## MgZnTe$_{2}$ (I$\bar{4}$2d)
PET-OMAD-S (machine-learned potential) results
remark: without LO-TO splitting
top optical phonon: 254 cm-1

## GdGeO (C2/m)
r2SCAN results
remark: doubtful
mean electron mass: 0.76 m_e

## BaScS$_{2}$F (P4/mmm)
PBEsol results
volume: 21.0 Å³/atom

## BaZrPt (P4/nmm)
PBEsol results
elastic constant C33: 69.81 GPa
elastic constant C44: 14.36 GPa
Drude plasma energy (mean over directions): 3.758 eV
Drude plasma energy (in the basal plane): 4.036 eV
Drude plasma energy (along c): 3.128 eV
resistivity times mean free path, ρλ (mean over directions): 15.00 10⁻¹⁶ Ω m²

## TaCoGe (P4/nmm)
r2SCAN results
density of states within about 0.2 eV of the Fermi level: 0.364 states/eV per atom

## NbIrNiAl (F-43m)
r2SCAN results
volume: 14.3 Å³/atom

## GaAl$_{2}$B$_{2}$N$_{5}$ (R3m), (0001) biaxial strain, ε = -2.25%
r2SCAN results
remark: doubtful
lattice thermal conductivity along the c axis at 300 K: 17.57 W/(m K)

## orthorhombic ZrMo$_{2}$O$_{8}$, [010] axis strained by +2%, remaining dimensions unchanged
r2SCAN results
remark: without LO-TO splitting
top optical phonon: 1013 cm-1

## LiNaMoSe$_{4}$ (I$\bar{4}$)
r2SCAN results
density: 3.254 g/cm³
mean distance to the nearest neighbour: 2.435 Å
lattice constant a: 6.403 Å
lattice constant c: 11.00 Å
mean distance from the Se site to its 2 nearest neighbours: 2.441 Å

## BaCu$_{2}$HfS$_{4}$ (I222), +1.2% uniaxial strain parallel to [100]
AM05 results
volume: 23.1 Å³/atom

## W$_{5}$Pb (Cmmm)
PBEsol results
energy of formation: 0.56 eV/atom

## Cd6ZrO8 (Fm-3m)
r²SCAN+D3(BJ) results
hole mass (harmonic mean over directions): 0.848 m_e

## FeNi3Al4 (P4/mmm), -1.2% biaxial strain in the (100) plane
r2SCAN results
lattice constant c: 11.25 Å
density: 6.101 g/cm³
mean distance to the nearest neighbour: 2.455 Å
shortest distance from Fe to its first shell of neighbours: 2.433 Å
longest distance from Fe to its first shell of neighbours: 2.433 Å
strain normal to the (100) plane: 1.530 %

## AlSiCN (P3m1), -1.6% uniaxial strain parallel to [11$\bar{2}$0]
rSCAN results
theoretical band gap: 3.73 eV

## Fe$_{5}$Ir (C2/m)
MACE-MPA-0 (machine-learned potential) results
bulk modulus: 199 GPa

## Ta$_{2}$O$_{5}$ (Pmmn), (100) biaxial strain, ε = -1.6%
r2SCAN results
volume: 13.5 Å³/atom
experiment: unstrained Ta2O5 (Pmmm): volume = 12.73 Å³/atom (diffraction)